Benchmark for K2Ti(O2)F4·H2O (P21/c)

Volume
- calculated, r2SCAN meta-GGA: 13.03 Å³/atom
- lab: 13.24 Å³/atom (diffraction)